First-principles data

- WMoS2Se2 (No. 187), at a pressure of 8 GPa: r²SCAN theoretical band gap 0.5 eV; vs experiment: WMoS2Se2 (alloy, P63/mmc): optical gap = 1.74 eV (nanostructure, UV-Vis absorbance)
- GePbCSn (R3m): DFT-LDA density of states within about 0.2 eV of the Fermi level 0.191 states/eV per atom, mean Fermi velocity 4.801 10⁵ m/s
- tantalum tin sulfide (TaSnS4) (No. 187): PBE+D3(BJ) density of states within about 0.2 eV of the Fermi level 0.470 states/eV per atom
- MgMnTe2 (P3m1), on the lattice of MgZnTe2: PET-OMat-S+D3(BJ) (machine-learned potential) (remark: without LO-TO splitting) highest zone-center phonon 273 cm⁻¹
- AgCuIn2 (Pmm2), at 4 GPa: WC density of states within about 0.2 eV of the Fermi level 0.283 states/eV per atom, mean Fermi velocity 9.431 10⁵ m/s
- GeO2 (Pccn): GGA-PBEsol volume 16 Å³ per atom; vs experiment: GeO2 (P42/mnm): volume = 9.20 Å³/atom (diffraction)
- ZnLa4HgSe8 (I-4), +2% biaxial strain in the (001) plane: PET-OMat-S (machine-learned potential) volume 33 Å³ per atom
- lanthanum hexaboride (No. 221): GGA-PBEsol formation energy -0.6 eV per atom; vs experiment: formation enthalpy = -400.4 kJ/mol, or -0.5928 eV/atom (298 K, solution calorimetry in Pt)
- tin ruthenium arsenide (SnRuAs2) (No. 160), at a pressure of 0.5 GPa: GGA-PBE theoretical band gap 0.0 eV
- LaCN2Cl (No. 11): GGA-PBEsol (remark: doubtful) hole mass (harmonic mean over directions) 0.853 m_e
- NaCl-type lanthanum monotelluride: GGA-PBEsol density 6.800 g/cm³, mean distance to the nearest neighbour 3.193 Å, lattice constant a 6.385 Å, mean distance from the Te site to its 6 nearest neighbours 3.193 Å; vs experiment: density = 6.68 g/cm³ (cubic, theoretical density), a = 6.409 Å (diffraction)
- hexagonal boron nitride, (0001) biaxial strain, ε = +1.5%: DFT-LDA volume 9 Å³ per atom; vs experiment: unstrained BN (P63/mmc): volume = 9.04 Å³/atom (diffraction)